compound & symmetry & case & theory & result & measured \\
\hline
NaLiMgSe2 & P3m1 & - & GGA-PBEsol & heat of formation -1.21 eV per atom & - \\
NbS2 & R-3m & -0.5% biaxial strain in the (0001) plane & PBEsol+DMFT & maximum PM-phase persistent d-shell moment 0.149 μB; largest unscreened (instantaneous) d-shell local moment 1.675 μB; mass enhancement m*/m 1.109 & - \\
LaTaN2Te & P4mm & - & PET-OMat-S (machine-learned potential) & heat of formation -1.25 eV per atom & - \\
Sr2ZnO3 & Pnma & - & rigid-ion Morse (force field) & minimum optical phonon frequency ω$_{min}$ at the Γ point (imaginary modes negative) 46.69 cm^-1 & - \\
AlB$_4$N$_3$P$_2$ & R3m & -1% biaxial strain in the (0001) plane & r2SCANh & calculated E$_{gap}$ 1.05 eV & - \\
NbMo$_3$CN$_3$ & P3m1 & - & SevenNet-l3i5 (machine-learned potential) & cell volume per atom 10.6 Å³/atom & - \\
Ag$_2$CdHfSe$_2$Te$_2$ & Fmm2 & - & r2SCAN meta-GGA & cell volume per atom 30.7 Å³/atom & - \\
stannous chloride & P2$_1$/m & - & SevenNet-l3i5 (machine-learned potential) & cell volume per atom 31.7 Å³/atom & SnCl2 (Pnma): volume 26.49 Å³/atom (diffraction) \\